Calculated properties

Bi2WO6 (BWO) in No. 12 | r²SCAN | per-atom electron population of the occupied O(2p) states: 4.9 | normalized first moment of the occupied O 2p projected density of states about the VBM: -2.83 eV
Sc3ZrSi8 in Pmm2 | r²SCAN | mean imaginary dielectric constant ε₂ due to interband transitions at wavelengths of 800 to 2500 nm: 29
Ba(SH)2 in Pnma | r²SCAN | cell volume per atom: 24 Å^3/atom
AuS2Br2 in No. 2 | r2SCAN+SOC | magnitude of the valence-band spin splitting: 0.00 meV | valence-band spin-splitting strength αv: 0.00 eV Å | spin splitting ΔCB: 0.00 meV | conduction-band spin-splitting constant α: 0.00 eV Å
Cs4Sb2O5 in No. 8 | r2SCAN+rVV10 | electron effective mass along [101]: 0.63 m₀ | me*[010]: 2.2 m₀ | electron effective mass along a direction 15° from [10−1]: 3.5 m₀
LiBiTi2O6 in R3 | r²SCAN | energy offset between the first and second valence bands: 0.66 eV
KNa2HgF6 in R3 | r²SCAN | distance between the nearest mercury and fluorine atoms: 2.19 Å | distance between the nearest sodium and fluorine atoms: 2.23 Å | distance between the nearest potassium and fluorine atoms: 2.55 Å
C15H15FN4O2S2 in No. 2 | HSE06 | calculated minimum vertical gap between the valence and conduction bands: 3.75 eV | calculated Eg (with SOC): 3.71 eV
YbAl2S4 (ytterbium thioaluminate) in No. 66 | r²SCAN | K/μ: 1.63 | longitudinal acoustic velocity: 4.63 km/s | speed of sound (transverse waves): 2.69 km/s | mean sound velocity vm: 2.99 km/s | Debye temperature θD: 319 K | theoretical minimum κL: 0.72 W/mK
La2Rh3GeSi4 in No. 115 | r²SCAN | D_calc: 7.13 g/cm³
KSnCl3 (potassium tin trichloride) in No. 161 | r2SCAN+rVV10 shifted to the HSE06 gap | static index of refraction (electronic only): 1.88 | electronic dielectric constant: 3.52 | real refractive index (589 nm): 1.95 | optical birefringence (λ → ∞): 0.047 | 589 nm birefringence: 0.056 | Abbe number Vd: 17
LaSnSb2 in No. 129 | r2SCAN+rVV10 | cell volume per atom: 29 Å^3/atom
Ni2RhZn in Cmmm | r²SCAN | distance between nearest nickel atoms: 2.56 Å | distance between the nearest rhodium and zinc atoms: 2.56 Å
C10H20N4O6 in No. 14 | r2SCAN+rVV10 | cell volume per atom: 8 Å^3/atom; vs measured: volume = 8.90 Å³/atom (296 K, diffraction)
Sc3Pd4Sn in P4/mmm | r²SCAN | 400–700 nm absorption cross section per volume of a sphere in water in the small-particle limit: 23 μm²/μm³ | 700–1350 nm absorption cross section per volume of a sphere in water in the small-particle limit: 6.2 μm²/μm³
Tb3NiSi2 in No. 62 | r²SCAN | ρλ along the worst axis: 83.7 ×10⁻¹⁶ Ω m² | transport spin polarization: 8 %
Sr2PdAu3 in Pmm2 | r²SCAN | elastic constant C44: 13.6 GPa | elastic constant C55: 20.5 GPa | elastic constant C66: 21.9 GPa
BaNiBiAs in No. 129 | r2SCAN+rVV10 | interband imaginary permittivity ε″ at 0.5 eV: 56 | interband imaginary permittivity ε″ at 0.75 eV: 11 | interband imaginary permittivity ε″ at 1 eV: 7.0 | interband imaginary permittivity ε″ at 1.25 eV: 7.7 | interband imaginary permittivity ε″ at 1.5 eV: 6.8 | interband imaginary permittivity ε″ at 2 eV: 5.5
La2CoAl8 in No. 123 | r²SCAN | per-atom electron population of the occupied La(5d) states: 3.0 | mean energy of the filled lanthanum 5d states measured from the Fermi level: -2.38 eV | per-atom electron population of the occupied La(4f) states: 0.1 | mean energy of the filled lanthanum 4f states measured from the Fermi level: -1.52 eV | per-atom electron population of the occupied Co(3d) states: 8.0 | mean energy of the filled cobalt 3d states measured from the Fermi level: -1.68 eV
TbAl3 (terbium trialuminide) in No. 166 | r²SCAN | ε1 at 633 nm: 2.5 | optical dielectric constant (imaginary part, 633 nm): 28
Y2Rh3PdGa4 in No. 115 | r²SCAN | average Bader volume of Y: 15.8 Å^3 | average Bader volume of Rh: 22.2 Å^3 | average Bader volume of Pd: 19.9 Å^3 | average Bader volume of Ga: 15.0 Å^3
Ca2Rh4ZnAs3 in No. 115 | r²SCAN | density of electronic states at εF: 0.48 per eV per atom
Sc2AuAl2 in No. 127 | r²SCAN | mean Bader charge on scandium atoms: 1.45 e | mean Bader charge on gold atoms: -2.83 e | mean Bader charge on aluminum atoms: -0.03 e
MgNiIr2 in No. 12 | r²SCAN | bare plasma frequency ωpl: 4.89 eV | rms electron group velocity at EF: 3.86 ×10⁵ m/s | product of resistivity and mean free path: 9.65 ×10⁻¹⁶ Ω m² | smallest principal plasma frequency: 2.93 eV | largest principal plasma frequency: 6.23 eV | ρλ product along the best axis: 6.55 ×10⁻¹⁶ Ω m²
BaAg10In2 in No. 69 | r²SCAN | distance between nearest silver atoms: 2.80 Å | distance between nearest indium atoms: 2.82 Å | distance between the nearest barium and silver atoms: 3.47 Å
Y2Pt4ZnSn3 in P-4m2 | r²SCAN | cell volume per atom: 21 Å^3/atom
SrMgSn in P63mc | r²SCAN | density of electronic states at εF: 0.054 per eV per atom
Ba2AgInTe5 in Cmc21 | HSE06 | calculated minimum vertical gap between the valence and conduction bands: 0.99 eV | calculated Eg (with SOC): 0.88 eV | calculated minimum vertical band gap in the presence of SOC: 0.90 eV
Sc8SbAs3Te4 in R-3m | r²SCAN | per-atom electron population of the occupied Sc(3d) states: 1.9 | mean energy of the filled scandium 3d states measured from the Fermi level: -2.85 eV | per-atom electron population of the occupied Sb(5s) states: 1.6 | mean energy of the filled antimony 5s states measured from the Fermi level: -10.10 eV | per-atom electron population of the occupied Sb(5p) states: 4.0 | mean energy of the filled antimony 5p states measured from the Fermi level: -3.13 eV
BaHgMnBr4 in P21/m | r2SCAN+U+rVV10 | magnetization M: 0.0 μB per atom
Cs2Se in Fdd2 | r2SCAN+rVV10 | cell volume per atom: 46 Å^3/atom
Y4Pd12P in Im-3m | r²SCAN | bulk modulus K: 142 GPa